{"compound": "low kalsilite (KAlSiO₄)", "system": "under biaxial strain of -2% in the (112̄0) plane", "method": "PET-OMAD-S (machine-learned potential)", "ΔE vs. the undeformed cell [meV atom⁻¹]": 5.728, "average in-plane stress (σ_xx + σ_yy)/2 (tensile > 0) [GPa]": -3.201}
{"compound": "BaMoO₂S", "space_group": "P4/mmm", "method": "WC", "calculated energy gap [eV]": 0.00}
{"compound": "Mg2LaNi9", "space_group": "R-3m", "method": "DFT (PBEsol)", "remark": "doubtful", "spin polarisation in the vicinity of the Fermi level [%]": -20.68}
{"compound": "Mo₂SSe₃", "space_group": "P3m1", "system": "under biaxial strain of +1.5% in the (0001) plane", "method": "DFT-LDA", "calculated energy gap [eV]": 0.56}
{"compound": "LaTiAl4", "space_group": "P6/mmm", "system": "+3% uniaxial strain along [11-20]", "method": "DFT (PBEsol)", "unit-cell parameter c [Å]": 6.816, "density [g cm⁻³]": 4.092, "mean distance to the closest neighbouring atom [Å]": 2.738, "d_min(Al–first shell) [Å]": 2.573, "maximum first-shell Al–neighbour separation r_max [Å]": 3.288, "⟨ε_⊥⟩ [%]": -0.759}
{"compound": "wurtzite GaP", "system": "+3.6% [0001]/[112̄0] shear strain", "method": "PBE0", "calculated direct band gap [eV]": 2.840, "experimental value": "GaP (P63mc): band gap 2.19 eV (nanostructure, film, 10 K, photoluminescence excitation)"}
{"compound": "CoPtSi₂", "space_group": "P2₁", "system": "(001) biaxial strain, ε_∥ = -3%, ε_⊥ = 0", "method": "DFT (PBE)", "mean distance to the closest neighbouring atom [Å]": 2.337, "d_min(Pt–first shell) [Å]": 2.403, "maximum first-shell Pt–neighbour separation r_max [Å]": 2.956}
{"compound": "ScBiFe₂O₆", "space_group": "R3", "system": "under biaxial strain of +1.5% in the (0001) plane", "method": "DFT (PBEsol)", "out-of-plane strain normal to (0001) [%]": -1.941}